Simulation summary

Task: estimate the PET-MAD-S 1.6 (machine-learned potential) result for RbBrF2 (space group P63/mmc).
Answer: volume 27.0 Å³ per atom

Task: estimate the DFT-PBEsol result for CuGeP2 (space group I-42d).
Answer: volume 18.4 Å³ per atom

Task: estimate the r2SCAN+D3(BJ) result for Zn5OSe4 (space group I-4m2).
Answer: volume 19.7 Å³ per atom

Q: What does revTPSS give for TiRuRhIn (space group F-43m)?
A: The volume is 15.2 Å³ per atom.

Q: What does DFT-r2SCAN give for SrCuSeF (space group P4/nmm) (+2% uniaxial strain along [110])?
A: The volume is 18.2 Å³ per atom.
When unstrained SrCuSeF (P4/nmm) is measured, the volume is 18.25 Å³/atom (diffraction).

Task: estimate the DFT-r2SCAN result for ordered Cd<sub>0.2</sub>Hg<sub>0.6</sub>Zn<sub>0.2</sub>Te (space group No. 160).
Answer: volume 34.0 Å³ per atom

Q: What does DFT-r2SCAN give for Mg<sub>2</sub>YRu<sub>2</sub> (space group No. 139)?
A: The volume is 20.1 Å³ per atom.

Task: estimate the DFT-r2SCAN result for CaPbHf2O6 (space group Imm2) (+1% biaxial strain in the (100) plane).
Answer: volume 13.6 Å³ per atom

Q: What does DFT-r2SCAN give for Na<sub>4</sub>BaP<sub>2</sub> (space group No. 166)?
A: The volume is 25.3 Å³ per atom.

Q: What does rMS-RPBEl give for WC-type zirconium monosulfide (space group No. 187)?
A: The volume is 17.9 Å³ per atom.
Experimentally, ZrS (P4/nmm) has a volume of 19.88 Å³/atom (diffraction).

Task: estimate the PET-OMat-S (machine-learned potential) result for ScO (scandium monoxide) (space group No. 194).
Answer: volume 11.3 Å³ per atom

Task: estimate the DFT-PBEsol result for ordered Hg<sub>0.5</sub>Cd<sub>0.5</sub>Se (space group No. 8).
Answer: volume 28.5 Å³ per atom